Computed values

[PET-MAD-S 1.6 (machine-learned potential)] PbHfH6 (space group #12) (remark: without LO-TO splitting): maximum zone-center phonon frequency (no LO-TO splitting) = 1388 cm-1
[PBE] alpha-NaS (space group P-62m), at 2 GPa (remark: without LO-TO splitting): maximum zone-center phonon frequency (no LO-TO splitting) = 471 cm-1 [measured: NaS (P63/mmc) at ambient pressure: highest zone-centre phonon = 450 cm⁻¹ (powder, Raman)]
[PET-OMat-S (machine-learned potential)] HfTiW2N4O4 (space group #8) (remark: without LO-TO splitting): maximum zone-center phonon frequency (no LO-TO splitting) = 885 cm-1
[SCC-DFTB (tight binding)] R8 Si (space group #148), (0001) plane strained biaxially by -0.5% (remark: without LO-TO splitting): maximum zone-center phonon frequency (no LO-TO splitting) = 488 cm-1 [measured: unstrained Si (diamond, Fd-3m): highest zone-centre phonon = 520.2 cm⁻¹ (single crystal, 298 K, Raman scattering)]
[BLYP] hexagonal VB2, -3% biaxial strain in (0001), no Poisson relaxation (remark: without LO-TO splitting): maximum zone-center phonon frequency (no LO-TO splitting) = 990 cm-1
[MACE-MPA-0 (machine-learned potential)] Sr2ScMnO5F (space group #47) (remark: not the ground state; without LO-TO splitting): maximum zone-center phonon frequency (no LO-TO splitting) = 672 cm-1
[PBEsol] CdMg4S3Se2 (space group #160) (remark: without LO-TO splitting): maximum zone-center phonon frequency (no LO-TO splitting) = 386 cm-1
[SevenNet-l3i5 (machine-learned potential)] Sc2GaPAs2 (space group #187) (remark: without LO-TO splitting): maximum zone-center phonon frequency (no LO-TO splitting) = 385 cm-1
[MACE-MPA-0 (machine-learned potential)] Pb4S2SeTe (space group #160) (remark: without LO-TO splitting): maximum zone-center phonon frequency (no LO-TO splitting) = 238 cm-1
[CHGNet 0.3.0 (machine-learned potential)] cubic SrTiO3 (space group #221) (remark: without LO-TO splitting): maximum zone-center phonon frequency (no LO-TO splitting) = 481 cm-1 [measured: highest zone-centre phonon = 546 cm⁻¹ (cubic perovskite, earlier experimental reports)]
[r²SCAN+D3(BJ)] HgBr2 (space group #137), (001) plane strained biaxially by -3% (remark: without LO-TO splitting): maximum zone-center phonon frequency (no LO-TO splitting) = 175 cm-1
[optB88-vdW] hexagonal diamond Sn (space group #194) (remark: without LO-TO splitting): maximum zone-center phonon frequency (no LO-TO splitting) = 184 cm-1 [measured: Sn (β-Sn, I41/amd): highest zone-centre phonon = 126.6 cm⁻¹ (Γ5 mode, zero-pressure value of fit to pressure data, Raman spectroscopy)]
[PBE] SiTi (space group #225) (remark: without LO-TO splitting): maximum zone-center phonon frequency (no LO-TO splitting) = 395 cm-1
[SevenNet-0 (machine-learned potential)] LaLuAl2O6 (space group #164) (remark: without LO-TO splitting): maximum zone-center phonon frequency (no LO-TO splitting) = 855 cm-1
[SevenNet-0 (machine-learned potential)] Li2H (space group #164) (remark: without LO-TO splitting): maximum zone-center phonon frequency (no LO-TO splitting) = 611 cm-1
[PBE] NiAs-type MoN (remark: without LO-TO splitting): maximum zone-center phonon frequency (no LO-TO splitting) = 556 cm-1
[PBEsol] SnC (space group #186) (remark: without LO-TO splitting): maximum zone-center phonon frequency (no LO-TO splitting) = 646 cm-1
[r²SCAN] Li2GeO3 (space group Cmc21), +1% biaxial strain in the (010) plane, other dimensions held (remark: without LO-TO splitting): maximum zone-center phonon frequency (no LO-TO splitting) = 802 cm-1
[PBE] AgHgIn6 (space group P-6m2) (remark: without LO-TO splitting): maximum zone-center phonon frequency (no LO-TO splitting) = 117 cm-1
[PBEsol] rock-salt ZrC (space group Fm-3m) (remark: without LO-TO splitting): maximum zone-center phonon frequency (no LO-TO splitting) = 443 cm-1 [measured: zone-centre TO phonon = 13 THz (zone-centre optical mode, TO and LO not distinguished)]
[PBE+D3(BJ)] AlCl3 (space group #12) (remark: without LO-TO splitting): maximum zone-center phonon frequency (no LO-TO splitting) = 441 cm-1
[SCAN] Ag2PbAsI (space group #156) (remark: without LO-TO splitting): maximum zone-center phonon frequency (no LO-TO splitting) = 193 cm-1
[PBE+D3(BJ)] NaCl-type NaBr (remark: without LO-TO splitting): maximum zone-center phonon frequency (no LO-TO splitting) = 146 cm-1 [measured: NaBr (Fm-3m): highest zone-centre phonon = 135 cm⁻¹ (film, far-infrared transmission)]
[PET-OMat-S (machine-learned potential)] PbZnSeTe (space group R3m) (remark: without LO-TO splitting): maximum zone-center phonon frequency (no LO-TO splitting) = 161 cm-1
[PET-OMat-S+D3(BJ) (machine-learned potential)] Hf2ZrTiS8 (space group P2/m) (remark: without LO-TO splitting): maximum zone-center phonon frequency (no LO-TO splitting) = 344 cm-1
[PET-OMat-S (machine-learned potential)] PdNi3Si4 (space group #6) (remark: without LO-TO splitting): maximum zone-center phonon frequency (no LO-TO splitting) = 405 cm-1
[PBE] Pb4GeSe3Te2 (space group #8) (remark: without LO-TO splitting): maximum zone-center phonon frequency (no LO-TO splitting) = 173 cm-1
[CHGNet 0.3.0 (machine-learned potential)] VMoN2 (space group #164), (0001) plane strained biaxially by +1.5% (remark: without LO-TO splitting): maximum zone-center phonon frequency (no LO-TO splitting) = 522 cm-1
[PBEsol] ZrMoO5 (space group #6) (remark: without LO-TO splitting): maximum zone-center phonon frequency (no LO-TO splitting) = 862 cm-1
[PBE+D3(BJ)] Al4Se3S (space group P3m1), +1.6% biaxial strain in the (0001) plane (remark: without LO-TO splitting): maximum zone-center phonon frequency (no LO-TO splitting) = 463 cm-1
[PBE] double perovskite Ba2FeMoO6 (remark: without LO-TO splitting): maximum zone-center phonon frequency (no LO-TO splitting) = 672 cm-1
[r²SCAN] marcasite-type RuP2 (space group #58), +2% strain applied along the [100] axis (remark: without LO-TO splitting): maximum zone-center phonon frequency (no LO-TO splitting) = 499 cm-1